ordered AlP0.5As0.5, (110) thin film, around 8 angstroms thick, outermost arsenic swapped out for nitrogen by PBEsol → mean distance to the closest neighbouring atom 2.116 angstrom, vertical distance between the top and bottom atoms 6.056 angstrom, nearest-neighbour distance from a substitution site to the rest of the slab 1.870 angstrom
hexagonal ZnPtSr (P63/mmc, hexagonal), Mg atom occupying a Zn lattice site (MgZn), 1 out of 8 by vdW-DF2 (remark: doubtful: it includes the strain energy of another functional's geometry) → substitution energy 0.0 eV
cubic InY3N (Pm-3m, cubic) by vdW-DF3-opt2 → computed E_gap 0.0 eV
trigonal NiCo2VSi5 (P3m1, trigonal) by SevenNet-0 (machine-learned potential) → V/N 13 Å^3/atom
rhombohedral Bi3Se4 (R-3m, rhombohedral) by LDA → V/N 27 Å^3/atom; vs experiment: volume = 29.67 Å³/atom (diffraction)
orthorhombic Ga3AuCa4 (Pmm2, orthorhombic), neutral Au antisite on the Ga site (AuGa) (site 2 of 3), 32 atoms per supercell, pure elements as reference by SevenNet-l3i5 (machine-learned potential) (remark: doubtful: it relaxed to a cell whose proportions differ from the given one's by over 8%) → energy of formation -0.6 eV
tetragonal Pt2CoFe9 (P4/mmm, tetragonal), Ag atom occupying a Fe lattice site (AgFe) (site 3 of 4), 1 out of 18 by PBEsol → substitution energy 0.9 eV
MgMnC2O6 (R-3), Fe substituting for Mn, 1 in 4 by TASK → total spin magnetic moment of the cell 19 μ_B, largest local magnetic moment (spin contribution) 4.669 μ_B
rhombohedral AuPd2Ca4 (R-3m, rhombohedral), neutral Au antisite on the Pd site (AuPd), calculated in a cell of 28 atoms by PBEsol → near-Fermi-level density of states (DOS, window half-width ≈ 0.4 eV) 0.536 states/eV per atom
monoclinic Cr5NaSe8 (C2/m, monoclinic), neutral Se vacancy (VSe) (site 4 of 4), 28 atoms per supercell, pure elements as reference by LDA (remark: doubtful: it includes the strain energy of another functional's geometry) → energy of formation 2.4 eV
monoclinic Zn7Pd2Zr3 (C2/m, monoclinic) by r2SCAN → unit cell dimension a 8.952 angstrom, cell parameter along the b axis 5.168 angstrom, c-axis length 8.891 angstrom
tetragonal Zn4SrGe3 (P4/mmm, tetragonal), neutral Ge vacancy (VGe) (5-fold site), calculated in a cell of 32 atoms by PBEsol → near-Fermi-level density of states (DOS, window half-width ≈ 0.4 eV) 0.243 states/eV per atom
tetragonal RhTaZr2(110) slab (P4/mmm, tetragonal), slab thickness = 9.3 Å by LDA → computed E_gap 0.0 eV
orthorhombic Zn3S2Te(100) slab (Imm2, orthorhombic), slab thickness = 9.9 Å by r2SCAN+SOC → E_vac − E_CBM 3.3 eV
monoclinic VRbCl6 (C2/m, monoclinic) by TM (remark: doubtful: it includes the strain energy of another functional's geometry) → formation energy from the elements -1.4 eV per atom
tetragonal ordered MgS0.8Se0.2(100) slab (I4/mmm, tetragonal), slab thickness = 5.6 Å by HSE06 → computed E_gap 0.8 eV
orthorhombic InCu2Pd3(010) slab (Cmmm, orthorhombic), slab thickness = 18.5 Å by HSE06 → computed E_gap 0.0 eV
tetragonal Al3GaZn4Y2 (P-4m2, tetragonal), Hg atom occupying a Ga lattice site (HgGa), 1 out of 4 by HSE06 → substitution energy 0.4 eV
rhombohedral Sn2HfS3Se3 (R3, rhombohedral) by LDA → computed minimum vertical band gap 0.739 eV
trigonal ZnIr6La2 (P-3m1, trigonal) by MGGAC → computed E_gap 0.0 eV
cubic PbFrF3 (Pm-3m, cubic), Ge atom occupying a Pb lattice site (GePb), 1 out of 7 by HSE06 → computed largest energy gap near the Fermi level 3.574 eV, computed energy gap between occupied and unoccupied states 3.574 eV
Cu4Sn (P4/nbm) by PET-OMAD-S (machine-learned potential) → V/N 14 Å^3/atom
monoclinic AlGa2As3(010) slab (Cc, monoclinic), slab thickness = 3.5 Å by r2SCAN → surface energy 0.5 J/m²
orthorhombic SnZn5Ca6(100) slab (Immm, orthorhombic), slab thickness = 7.7 Å by r2SCAN → surface energy 0.7 J/m²
tetragonal Pt3Rh2(110) slab (I4/mmm, tetragonal), slab thickness = 3.9 Å by PBEsol (remark: doubtful) → near-Fermi-level density of states (DOS, window half-width ≈ 0.2 eV) 1.624 states/eV per atom
tetragonal InCuNi2 (I-4m2, tetragonal) by PBEsol → formation energy from the elements 0.0 eV per atom
MoAgCl6 (R-3), Nb substituting for Mo, 1 in 4 by HSE06 → total spin magnetic moment of the cell 3 μ_B, largest local magnetic moment (spin contribution) 0.879 μ_B
monoclinic Al8W3 (C2/m, monoclinic) by r2SCAN+SOC → V/N 15 Å^3/atom
Fr4OCl2, (100) thin film, roughly 14 angstroms thick, using the ordered phase's crystallographic axes, outermost francium atoms replaced by cesium by r2SCAN → computed E_gap 0.8 eV
Mo2C (P-31m), Au substituting for Mo, 5.56% Au by r2SCAN → near-Fermi-level density of states (DOS, window half-width ≈ 0.4 eV) 0.571 states/eV per atom
monoclinic Ga4Ca3Si2(001) slab (C2/m, monoclinic), slab thickness = 16.5 Å by HISS → near-Fermi-level density of states (DOS, window half-width ≈ 0.2 eV) 0.168 states/eV per atom
orthorhombic Mg2SiO4 (Fddd, orthorhombic), Ga atom occupying a Si lattice site (GaSi), 1 out of 4 by AM05 → total spin magnetic moment of the cell 0.999 μ_B, largest local magnetic moment (spin contribution) 0.110 μ_B